Task: estimate the BLYP result for moissanite-6H (SiC) (under uniaxial strain of -0.8% in the [0001] direction).
Answer: computed smallest direct gap 3.429 eV
Experiment gives unstrained SiC (3C, F-43m) a smallest direct gap of 6.0 eV (298 K).

Task: estimate the PBE0 result for zinc-blende BP ((001) biaxial strain, ε∥ = +3%, ε⊥ = 0).
Answer: computed smallest direct gap 4.708 eV
As measured, BP (F-43m) has a smallest direct gap of 4.25 eV (film, photo- and electroreflectance).

Q: What does GW (G₀W₀@PBE) give for half-Heusler TiCoSb (+1.2% isotropic strain within the (001) plane)?
A: The computed smallest direct gap is 2.025 eV.

Task: estimate the DFT (LDA) result for rock-salt SrO (Fm-3m, cubic).
Answer: computed smallest direct gap 3.123 eV
When it is measured, the smallest direct gap is 5.79 eV (NaCl structure, 2 K, at X).

Q: What does HSE06@PBE give for tetragonal Ca3BN3 (P4/mmm, tetragonal) (-3.6% isotropic strain within the (001) plane)?
A: The computed smallest direct gap is 1.620 eV.

Task: estimate the MS2 result for antifluorite Li2Se (Fm-3m) (-2% biaxial strain in the (111) plane).
Answer: computed smallest direct gap 4.228 eV

Task: estimate the mBJ result for trigonal AlBNP (P3m1, trigonal) (-1.5% axial strain along [1-100] at fixed cross-section).
Answer: computed smallest direct gap 2.242 eV

Q: What does DFT-PBE give for rock-salt MgS (+3% axial strain along [001] at fixed cross-section)?
A: The computed smallest direct gap is 3.514 eV.

Q: What does RPBE give for B2AsSb (R3m) (+0.75% uniaxial strain along [0001])?
A: The computed smallest direct gap is 1.201 eV.

Q: What does DFT-r2SCAN give for rhombohedral ordered Sc0.25In0.25Al0.5N (R3m, rhombohedral)?
A: The computed smallest direct gap is 2.901 eV.

Q: What does HSE06@PBE give for Cs2AgSbCl6 double perovskite (Fm-3m, cubic)?
A: The computed smallest direct gap is 3.334 eV.

Task: estimate the DFT-r2SCAN result for LiZnN (F-43m) (at 5 GPa).
Answer: computed smallest direct gap 1.236 eV
As measured, LiZnN (F-43m) at ambient pressure has a band gap of 1.91 eV (at an unstated temperature).